Computed values

At the DFT (PBE) level, PZT 50/50 (space group P4mm) (uniaxial [110] strain of -1%) shows an atomic volume of 14.3 Å3/atom. According to PET-OMat-S+D3(BJ) (machine-learned potential), HfZrSe4 (space group I-4m2) (+1.5% uniaxial strain along [001]) has an atomic volume of 25.6 Å3/atom. According to r2SCAN+D3(BJ), tellurium-I has an atomic volume of 34.0 Å3/atom. In the lab, it shows a volume of 33.99 Å³/atom (diffraction). According to MACE-MPA-0+D3(BJ) (machine-learned potential), As1 B4 N3 (space group P$\bar{6}$m2) has an atomic volume of 12.0 Å3/atom. At the PET-MAD-S 1.6 (machine-learned potential) level, Al1 Cu2 In1 Se4 (space group P$\bar{3}$m1) (uniaxial [11$\bar{2}$0] strain of +2.25%) shows an atomic volume of 24.3 Å3/atom. At the DFT (PBEsol) level, Cu1 Zr1 (space group P4/nmm) shows an atomic volume of 16.9 Å3/atom. According to PBEsol+D3(BJ), magnesium bromide (space group P6$_{3}$/mmc) has an atomic volume of 29.9 Å3/atom. At the PET-MAD-S 1.6 (machine-learned potential) level, Hf1 N2 Nb1 (space group P$\bar{1}$) shows an atomic volume of 11.3 Å3/atom. At the Vashishta (force field) level, SiO2 (space group Fd-3m) shows an atomic volume of 17.3 Å3/atom. As measured, it has a volume of 15.04 Å³/atom (diffraction). At the DFT (PBEsol) level, TaNb5N6 (space group P-62m) (+0.8% biaxial strain in the (0001) plane) shows an atomic volume of 10.5 Å3/atom. According to PET-MAD-S 1.6 (machine-learned potential), Au1 Cd1 Mg1 Sn1 (space group F$\bar{4}$3m) has an atomic volume of 21.2 Å3/atom. According to MACE-MPA-0 (machine-learned potential), C3 Nb1 V2 (space group P$\bar{3}$m1) has an atomic volume of 9.8 Å3/atom. At the DFT (PBE) level, hafnium silicate (space group I4$_{1}$/amd) (uniaxial [100] strain of +1.2%) shows an atomic volume of 11.2 Å3/atom. Experiment gives unstrained HfSiO4 (I41/amd) a volume of 10.73 Å³/atom (diffraction). According to DFT-LDA, Al2 La1 O6 Y1 (space group R32) has an atomic volume of 10.2 Å3/atom. At the DFT (PBE) level, NiFe (space group C2/m) shows an atomic volume of 11.4 Å3/atom. As measured, NiFe (P4/mmm) has a volume of 11.49 Å³/atom (diffraction). According to MACE-MPA-0 (machine-learned potential), lutetium tantalate (space group P$\bar{4}$m2) has an atomic volume of 11.2 Å3/atom. When LuTaO4 (P2/c) is measured, the volume is 11.92 Å³/atom (diffraction). At the optB88-vdW level, SrCo2ZrO6 (space group P4/mmm) (at 3 GPa) shows an atomic volume of 10.2 Å3/atom. At the rigid-ion Morse (force field) level, Mg3 O5 Zn2 (space group R$\bar{3}$m) (biaxially strained by -1.5% in the (0001) plane) shows an atomic volume of 9.1 Å3/atom. According to DFT (PBE), smithsonite (zinc carbonate) (space group R$\bar{3}$c) (biaxially strained by -2% in the (10$\bar{1}$0) plane) has an atomic volume of 9.6 Å3/atom. When unstrained ZnCO3 (R-3c) is measured, the volume is 9.39 Å³/atom (diffraction). At the DFT (PBEsol) level, cubic cesium tin bromide (biaxially strained by +2.4% in the (001) plane) shows an atomic volume of 40.3 Å3/atom. According to DFT (PBE), Ba1 O6 Pb1 Sn2 (space group I$\bar{4}$2m) (biaxially strained by +3% in the (001) plane) has an atomic volume of 14.9 Å3/atom. According to r2SCAN meta-GGA, ScTaO4 (space group P-4m2) has an atomic volume of 10.6 Å3/atom. According to DFT (PBEsol), AlGa2P3 (space group I-4m2) has an atomic volume of 20.2 Å3/atom. According to PET-MAD-S 1.6+D3(BJ) (machine-learned potential), sodium yttrium fluoride (space group R$\bar{3}$m) has an atomic volume of 13.6 Å3/atom. According to SevenNet-0 (machine-learned potential), barium antimonate (space group P$\bar{3}$1m) has an atomic volume of 16.4 Å3/atom. Measurements on it find a volume of 15.59 Å³/atom (294 K, diffraction). At the PET-OMat-S (machine-learned potential) level, PdNiSi2 (space group P21/m) shows an atomic volume of 13.6 Å3/atom. At the DFT (PBE) level, Si2CN4 (space group Aea2) (-1% biaxial strain in the (001) plane) shows an atomic volume of 13.3 Å3/atom. According to GFN1-xTB (tight binding), Ag4 Cl3 F1 (space group P4/mmm) has an atomic volume of 20.2 Å3/atom. According to DFT (PBEsol), As1 Nb1 O4 (space group P$\bar{1}$) has an atomic volume of 13.4 Å3/atom. According to r2SCAN meta-GGA, Ge1 Si1 (space group P$\bar{3}$m1) (uniaxial [0001] strain of -4.5%) has an atomic volume of 20.6 Å3/atom. According to DFT (PBEsol), Al7 B1 N8 (space group Cm) has an atomic volume of 9.8 Å3/atom. At the SevenNet-0 (machine-learned potential) level, Cd1 Gd2 O4 (space group I4/mmm) (4 GPa) shows an atomic volume of 14.1 Å3/atom.